Calculated properties

We ran r2SCAN on Au2LaNaAs2 [Pnnm] and found that its cell volume per atom is 23 Å³ per atom.
When PdH2S4O14 [P21/c] is calculated with HSE06, the calculated band gap is 3.4 eV.
When Al2AgCr [P4/nmm] is calculated with r2SCAN, the ΔEf is 0.0 eV per atom.
We ran r2SCAN+rVV10 on SnTl4Te3 [I4/mcm] and found that its ΔEf is -0.3 eV per atom.
We ran r2SCAN on TiAgF6 [P-1] and found that its crystallographic density Dx is 4.04 g/cm3, its E_hull (compound itself excluded from the hull) is -6 meV atom⁻¹ and its energy of cohesion is 4.37 eV per atom.
We ran r2SCAN+rVV10 on stibnite-type BiSbSe3 and found that its magnetization M is 0.0 μB per atom.
When Cu2FeHf [P21] is calculated with r2SCAN (remark: the magnetic order is undecided), the max. atomic moment is 2.41 μB, the μ0M is 0.39 T, the magnitude of the spin polarization at the Fermi level is 14 % and the ferromagnetic stabilization energy relative to the lowest competing magnetic order is 0.0 meV per magnetic atom.
We ran r2SCAN on TaAuO4 [Pmma] and found that its calculated band gap is 1.0 eV.
When the (12-30) Nb6InTe3Se5 surface [P-6] is calculated with r2SCAN, the surface formation energy is 0.8 J/m^2.
When Ni3BiN [P3] is calculated with r2SCAN+rVV10, the magnetization M is 0.0 μB per atom.
When NiFeY6 [P21/m] is calculated with r2SCAN, the ΔEf is 0.0 eV per atom.
When RhSc3FeCu3O9 [P3m1] is calculated with r2SCAN+U, the B0 is 169 GPa.
When 1T'-TaTe2 (without spin polarization) is calculated with r2SCAN+rVV10, the cell volume per atom is 27 Å³ per atom. In the lab, TaTe2 (C2/m) shows a volume of 26.32 Å³/atom (diffraction).
We ran r2SCAN+DMFT at 600 K with a fixed double counting, paramagnetic on half-Heusler PdTiSb (double counting: fixed, bands: r2scan, kelvin: 600) and found that its charge gap of the paramagnetic DMFT solution is 0.0 eV, its effective mass enhancement from dynamical mean-field theory is 1.49, its linear specific-heat coefficient γ (DMFT, per f.u.) is 14.1 mJ/(mol K²), its maximum single-axis long-lived local moment of the paramagnetic phase from DMFT is 0.58 μB and its maximum instantaneous local moment along a single axis (DMFT) is 1.67 μB.
When Ca2SCl2 [R-3m] is calculated with the RPA on formation and cohesion (on r2SCAN's orbitals), the random-phase-approximation (RPA) formation energy is -2.59 eV per atom and the cohesive energy in the random-phase approximation is 4.23 eV per atom.
When ordered MnSn0.5Ge0.5 [P21/m] is calculated with r2SCAN (remark: the magnetic order is undecided), the max. atomic moment is 3.72 μB, the μ0M is 1.03 T, the magnitude of the spin polarization at the Fermi level is 24 % and the ferromagnetic stabilization energy relative to the lowest competing magnetic order is 0.0 meV per magnetic atom.
When U4Co3Ni [R3m] is calculated with r2SCAN, the B0 is 178 GPa.
We ran r2SCAN+rVV10 on SnY2Se4 [C2/m] and found that its magnetization M is 0.0 μB per atom.
We ran r2SCAN on InGe [P21/m] and found that its crystallographic density Dx is 6.17 g/cm3 and its density of states at the Fermi level is 0.24 per eV per atom.
When Mn3Nb3Si2B [P-62m] is calculated with r2SCAN, the magnetization M is 0.0 μB per atom.
When BaSiF6 [R-3m] is calculated with derived from diffusion Monte Carlo on cohesion (with LDA's fixed nodes) and from the RPA on formation and cohesion (on r2SCAN's orbitals), the RPA underbinding in the cohesive energy is 0.26 eV per atom.
We ran r2SCAN+U on V6BaO16 [Cm] and found that its calculated band gap is 2.6 eV.
We ran r2SCAN on Ru3VSi2 [P4/nmm] and found that its crystallographic density Dx is 8.96 g/cm3, its E_hull (compound itself excluded from the hull) is 11 meV atom⁻¹, its energy of cohesion is 6.12 eV per atom and its density of states at the Fermi level is 0.28 per eV per atom.
When Os4Cu3O12 [Im-3] is calculated with r2SCAN (remark: the magnetic order is undecided), the max. atomic moment is 0.81 μB, the μ0M is 0.00 T and the magnitude of the spin polarization at the Fermi level is 0.00 %.